Simulation summary

formula & space group & case & functional & remark & result & measured \\
\hline
Ag$_2$AuVSe$_4$ (silver gold vanadium selenide) & P$\bar{4}$2m, tetragonal & - & DFT-PBEsol & doubtful: the cell and its end members may not have kept one structure & energy of mixing from Au3VSe4 and Ag3VSe4 in the P-43m structure -0.251 meV/atom & - \\
SrY$_4$Se$_5$ (strontium yttrium selenide) & R$\bar{3}$m, rhombohedral & - & PET-OMAD-S (machine-learned potential) & - & energy of formation -1.90 eV/atom & - \\
Al$_2$S$_3$ (aluminum sulfide) & R$\bar{3}$, rhombohedral & neutral lithium in an interstitial position, calculated in a cell of 70 atoms & DFT-r2SCAN & - & largest shift of a host atom 0.163 Å & - \\
Au$_4$Sn$_2$Bi$_3$ intermetallic & C2/m, monoclinic & (010) facet, 8.4 Å thin film & HSE12s & - & calculated band gap 0.00 eV & - \\
ordered Cd$_{0.75}$Hg$_{0.25}$Se$_{0.25}$Te$_{0.75}$ & Cm, monoclinic & - & PET-OMAD-S (machine-learned potential) & - & lowest optical phonon at the zone centre (negative if imaginary) 21.11 cm⁻¹ & - \\
MnNi3Se6 & R-3 & - & DFT-PBEsol & - & energy of formation -0.35 eV/atom & - \\
In$_2$Al$_5$As$_4$Sb$_3$ & Cm, monoclinic & neutral arsenic antisite on the aluminum site (site 4 of 5), calculated in a cell of 42 atoms & DFT-PBEsol & doubtful & net spin moment of the cell 0.163 μB; largest spin moment on one atom 0.022 μB & - \\
GaAl3As3Sb & P3m1 & (11-20) surface, 8.2 Å film & DFT-r2SCAN & - & ionization energy 5.42 eV & - \\
Ca$_2$LaTaO$_6$ (calcium lanthanum tantalum oxide) & R$\bar{3}$, rhombohedral & zirconium-for-tantalum substitution, 1 of 7 replaced & MS-B86bl & doubtful: it includes the strain energy of another functional's geometry & substitution energy 1.34 eV & - \\
ordered Cs$_{0.5}$Rb$_{0.5}$NaS & P4mm, tetragonal & - & DFT-HSE06 & - & lattice constant a 4.758 Å; lattice constant c 7.760 Å; density 3.104 g/cm³; mean distance to the nearest neighbour 3.058 Å; mean distance from S to its 4 nearest neighbours 2.834 Å & - \\
ReSSe & I-4m2 & neutral H interstitial, 24-atom cell & HSEsol & - & calculated widest gap near the Fermi level 0.681 eV; calculated gap between filled and empty levels 0.000 eV & undoped ReSSe (alloy, P-1): optical gap = 1.39 eV (exciton peak in optical absorption) \\
ordered Hf$_{0.5}$Zr$_{0.5}$Cr$_2$ & F$\bar{4}$3m, cubic & titanium-for-hafnium substitution, 1 of 4 replaced & DFT-HSE06 & - & substitution energy -0.05 eV & - \\
MgRhPdGa & F-43m & neutral Ga-on-Pd antisite, 32-atom cell & OFR2 & - & density of states within about 0.4 eV of the Fermi level 0.425 states/eV per atom & - \\
Ru$_2$Co$_3$ intermetallic & P3m1, trigonal & - & DFT-HSE06 & doubtful: the run may have ended in a false, metastable or unconverged electronic or spin state & density of states within about 0.4 eV of the Fermi level 0.451 states/eV per atom; spin polarisation near the Fermi level -13.58 %; largest spin moment on one atom 2.163 μB & - \\
Hf$_3$Zn$_2$ intermetallic & P4/mmm, tetragonal & (101) facet, 12.7 Å thin film & DFT-HSE06 & doubtful: it includes the strain energy of another functional's geometry & surface energy 1.97 J/m2 & - \\
YLuS$_3$ (yttrium lutetium sulfide) & Cmcm, orthorhombic & - & DFT-PBEsol & - & hole mass (harmonic mean over directions) 0.586 m_e; shear modulus (Hill average) 19.66 GPa; Young's modulus (Hill average) 54.78 GPa; Poisson's ratio (Hill average) 0.393; longitudinal speed of sound in a polycrystal 4.454 km/s & - \\